First-principles data

Within PBEsol, Ir3Pb2Al (P4/mmm) (on the lattice of Ir3Ga2Al) (remark: without LO-TO splitting) is found to have a maximum zone-center phonon frequency (no LO-TO splitting) of 408 cm^-1. Co4NiPd3Si4 (I-42m) (lattice parameters set to Pt4NiPd3Si4 values) was studied in HSE06, where its calculated electronic band gap equals 0.0 eV. Pt5In (P-62m) (+1.6% biaxial strain in the (0001) plane) was studied in r²SCAN, where its min. optical phonon freq. at Γ (imag. as negative) equals 62.42 cm^-1. CaZn2SO6 (R-3) was studied in r²SCAN, where its V/N equals 11 Å^3/atom. Within MS0, CaTiF6 (Fm-3m) is found to have a V/N of 18 Å^3/atom. In the lab, CaTiF6 (R-3m) shows a volume of 16.99 Å³/atom (diffraction). LaCoP (I4_1md) ((001) biaxial strain, ε = +0.8%) was studied in HSE06, where its min. optical phonon freq. at Γ (imag. as negative) equals 77.70 cm^-1. Within r²SCAN, MgHgSn2P4 (I-4) is found to have a min. optical phonon freq. at Γ (imag. as negative) of 52.71 cm^-1, an average lattice thermal conductivity at 300 K of 4.969 W/(m K), a phonon thermal conductivity perpendicular to the c-axis at 300 K of 5.201 W/(m K), a c-axis κ_lat at 300 K of 4.505 W/(m K) and a κ_l,avg (300 K, no isotope scattering) of 5.098 W/(m K). Within r²SCAN, GaAg3 (P-6m2) is found to have a formation energy per atom of 0.0 eV atom⁻¹.